Calculated properties

When CuAg$_{2}$PS$_{4}$ (space group I$\bar{4}$, tetragonal) is calculated with hybrid DFT (HSE06), the calculated min. direct gap is 2.52 eV, the density ρ is 4.48 g cm⁻³ and the E$_{hull}$ (compound itself excluded from the hull) is 10 meV per atom. When Tm2GeO5 (space group Pnma) is calculated with DFT (r2SCAN), the density ρ is 8.16 g cm⁻³ and the E$_{hull}$ (compound itself excluded from the hull) is 11 meV per atom. When InPt$_{8}$Ac$_{3}$ (space group R3m, rhombohedral) is calculated with DFT (r2SCAN), the volume per atom is 20.6 Å^3/atom. When AlCo$_{8}$B$_{15}$O$_{32}$ (space group P1, triclinic) is calculated with r2SCAN+U, the max. atomic moment is 2.63 μB, the magnetic polarization J is 0.00 T and the energetic preference for ferromagnetism over the lowest-lying alternative ordering is -5 meV per magnetic atom. We ran derived from HSE06, and from the study of doping limits (r2SCAN, against HSE06's band edges) on InZnAgTe$_{3}$ (space group I$\bar{4}$2d, tetragonal) and found that its energy span from the hole-doping limit to the electron-doping limit is 0.74 eV. We ran DFT (r2SCAN) on PrCo2Ge2 (space group I4/mmm) and found that its formation enthalpy is -0.53 eV per atom. When Nd$_{5}$Sb$_{4}$Te (space group I4/m, tetragonal) is calculated with r2SCAN+rVV10, the shear modulus of elasticity is 38 GPa and the modulus of elasticity in tension is 95 GPa. When Lu$_{2}$EuO$_{4}$ (space group Pnma, orthorhombic) is calculated with hybrid DFT (HSE06), the calculated min. direct gap is 2.06 eV. We ran DFT (r2SCAN) on ZrAgCd (space group P63/mmc) and found that its density ρ is 8.63 g cm⁻³, its E$_{hull}$ (compound itself excluded from the hull) is 55 meV per atom, its E$_{coh}$ per atom is 3.28 eV per atom and its electronic DOS g(E$_{F}$) is 0.57 per eV per atom. We ran DFT (r2SCAN) on rhombohedral diantimony tritelluride and found that its formation enthalpy is -0.13 eV per atom. In experiments on it, the formation enthalpy is -56.5 kJ/mol (rhombohedral, 298 K). When Fe$_{16}$Hf$_{6}$Si$_{7}$ (space group Fm$\bar{3}$m, cubic) is calculated with DFT (r2SCAN), the density ρ is 9.31 g cm⁻³, the E$_{hull}$ (compound itself excluded from the hull) is 63 meV per atom, the E$_{coh}$ per atom is 5.42 eV per atom and the electronic DOS g(E$_{F}$) is 0.69 per eV per atom. We ran DD-r2SCANH on Tb3GaO6 (space group Cmc21) (remark: 4f levels left out) and found that its excess of the smallest direct bandgap over the fundamental bandgap at the DD-r2SCANH level is 0.14 eV. When TiLu$_{2}$O$_{5}$ (space group Ama2, orthorhombic) is calculated with DFT (r2SCAN), the density ρ is 7.13 g cm⁻³, the E$_{hull}$ (compound itself excluded from the hull) is 63 meV per atom and the E$_{coh}$ per atom is 7.08 eV per atom. When the (100) surface of K3SbSeS3 (space group Cmc21) is calculated with DFT (r2SCAN), the surface energy σ is 0.28 J m⁻². When InMg$_{2}$AgSe$_{4}$ (space group Pmn2$_{1}$, orthorhombic) is calculated with an optimally tuned hybrid with spin-orbit coupling, the calculated electronic band gap is 2.83 eV. We ran DFT (r2SCAN) on lanthanum(III) molybdate (space group C2/c, monoclinic) and found that its volume per atom is 15.2 Å^3/atom. Measurements on La2Mo3O12 (C2/c) find a volume of 15.21 Å³/atom (diffraction).